Calculated properties

Formula & Space group & System & Functional & Remark & Result & observed \\
\hline
MgMn2As2 & No. 164 & - & r²SCAN+rVV10 & - & V/N 19.2 Å³ per atom & - \\
demicheleite-(Cl) (BiSCl) & Pnma & - & DFT-r2SCAN & - & electron density-of-states effective mass 1.14 m0; electron effective mass along the lightest direction (r2SCAN) 0.32 m0; m*e along the heaviest axis 1.78 m0; energy separation to the next conduction band at the CBM 0.48 eV; DOS effective mass md* for holes 1.53 m0; hole effective mass in the lightest direction 0.52 m0 & - \\
BaLa2ThO6 & No. 164 & temperature: 300 & Boltzmann equation in PET-MAD, on a structure that the potential relaxed and DFT didn't & - & mean lattice thermal conductivity κL at 300 K (BTE, machine learning potential) 2.64 W/m-K; lattice thermal conductivity (LTC) along the highest-LTC direction, MLFF-based BTE, 300 K 2.94 W/m-K; lowest directional lattice thermal conductivity at 300 K from the Boltzmann transport equation with a machine-learning interatomic potential 2.02 W/m-K; max-to-min anisotropy ratio of the phonon thermal conductivity at 300 K from BTE calculations with a machine-learned force field 1.46; Tr(κL)/3 of the isotope-pure crystal at 300 K from the phonon Boltzmann equation with an ML interatomic potential 2.64 W/m-K; avg. phonon linewidth/frequency (300 K, BTE, ML potential) 4.3 % & - \\
LiLa2O2(PO4) & P2/c & - & r²SCAN+rVV10 & - & V/N 13.3 Å³ per atom & - \\
Na3H3TeSe2 & No. 156 & - & r²SCAN+rVV10 & - & V/N 20.3 Å³ per atom & - \\
K3Tl2Sb3 & Cmcm & temperature: 300 & Boltzmann equation in PET-MAD, on a structure that the potential relaxed and DFT didn't & - & mean lattice thermal conductivity κL at 300 K (BTE, machine learning potential) 0.44 W/m-K; lattice thermal conductivity (LTC) along the highest-LTC direction, MLFF-based BTE, 300 K 0.61 W/m-K; lowest directional lattice thermal conductivity at 300 K from the Boltzmann transport equation with a machine-learning interatomic potential 0.27 W/m-K; max-to-min anisotropy ratio of the phonon thermal conductivity at 300 K from BTE calculations with a machine-learned force field 2.29; Tr(κL)/3 of the isotope-pure crystal at 300 K from the phonon Boltzmann equation with an ML interatomic potential 0.44 W/m-K; avg. phonon linewidth/frequency (300 K, BTE, ML potential) 5.1 % & - \\
Li3YI6 (lithium yttrium iodide) & No. 5 & - & r²SCAN+rVV10 & - & E_form -1.47 eV/atom & - \\
Ti3PO2 & P-3m1 & - & r²SCAN, from the optical spectrum & - & Drude plasma energy ħω_p 2.75 eV & - \\
Li2Ge4O9 & No. 29 & - & DFT-r2SCAN & - & V/N 11.4 Å³ per atom & volume 11.36 Å³/atom (90 K, diffraction) \\
NbMo2Al & No. 131 & - & DFT-r2SCAN & - & magnetization M 0.00 μB per atom & - \\
Li3Br3(ClO2)2 & No. 3 & - & derived from perturbation theory for the dielectric response (r²SCAN) & - & Δn (in-plane) 0.413 & - \\
Bi2GeTe4 & No. 166 & - & HSE06+D3 & - & V/N 30.2 Å³ per atom & volume 29.61 Å³/atom (diffraction) \\
Rb2(NO3)Cl & No. 160 & - & DFT-PBEsol & - & magnetization M 0.00 μB per atom & - \\
Hf2TiN2Cl2 & No. 160 & - & r²SCAN+rVV10 & - & V/N 14.6 Å³ per atom & - \\
Ag6BiO8 & No. 225 & - & DFT-r2SCAN & - & E_form -0.32 eV/atom & - \\
InGa2Se3 & No. 63 & - & r²SCAN+rVV10 & - & computed EP at the smallest direct gap 2.89 eV & - \\
Rb2Li2GeO4 & P-1 & - & DFT-HSE06 & - & V/N 15.2 Å³ per atom & - \\
Mn3AgAu & No. 107 & - & DFT-r2SCAN & - & magnetization M 0.00 μB per atom & - \\
CuAlSn2P4 & No. 82 & - & DFT-r2SCAN & - & E_form -0.28 eV/atom & - \\
RbCd(NO2)3 & R3 & - & GW (G₀W₀@r²SCAN) & - & computed band gap 5.68 eV & - \\
LiRhSn4 & I4/mcm & - & DFT-r2SCAN & - & theoretical density 7.73 g cm⁻³; energy relative to competing phases -9 meV per atom; E_coh 3.67 eV/atom; DOS at the Fermi level 0.21 per eV per atom & - \\
Sr2AlSbO6 & No. 146 & - & a calculation of effective masses (r²SCAN on HSE06's structure, without spin-orbit coupling) & - & average hole effective mass 3.57 m0; electron density-of-states effective mass 0.45 m0; minimum directional electron effective mass 0.40 m0; m*e along the heaviest axis 0.59 m0; energy separation to the next conduction band at the CBM 3.02 eV; DOS effective mass md* for holes 13.02 m0 & - \\
YRhBi & No. 216 & - & r²SCAN+rVV10 & - & magnetization M 0.00 μB per atom & - \\
MgBe2Cl6 & No. 12 & - & r²SCAN+rVV10 & without LO-TO splitting & highest Γ-point phonon frequency 625 cm⁻¹ & - \\